When the (221) face of A15 Mo3Ir is calculated with GGA-PBEsol, the work function is 4.43 eV. We ran r2SCAN+rVV10 on TiTa3S6 (P6_3/mcm, hexagonal) and found that its density is 7.32 g/cm³, its energy above competing phases is -31 meV/atom, its cohesive energy is 6.27 eV/atom and its states at Fermi level is 0.09 per eV per atom. We ran r2SCAN+U+rVV10 on V2O5 (C2/m, monoclinic) and found that its calculated least direct gap is 2.11 eV. Experiment gives V2O5 (Pmmn) a smallest direct gap of 2.3 eV (powder, diffuse reflectance). We ran r²SCAN on SrHf20Se12 (P2_1/m, monoclinic) and found that its density is 10.53 g/cm³, its energy above competing phases is 33 meV/atom, its cohesive energy is 5.86 eV/atom and its states at Fermi level is 0.22 per eV per atom. We ran r²SCAN on Be2C (Fm-3m, cubic) and found that its density is 2.46 g/cm³, its energy above competing phases is -273 meV/atom and its cohesive energy is 5.35 eV/atom. Experiment gives it a density of 2.44 g/cm³ (given as specific gravity) and a cohesive energy of 5.12 eV per atom (cubic, atomization energy from thermochemical data at 298 K). We ran r2SCAN+U on Mn11As2O16 (C2/m) and found that its bulk modulus is 132 GPa. When Gd7AlV8O32 (Fmm2, orthorhombic) is calculated with HSE06, the volume is 13.3 Å³ per atom. We ran HSE06+D3 on Al2GeS4 (P31m) and found that its calculated least direct gap is 1.93 eV, its calculated band gap with spin-orbit coupling is 1.83 eV, its density is 2.90 g/cm³ and its energy above competing phases is 130 meV/atom.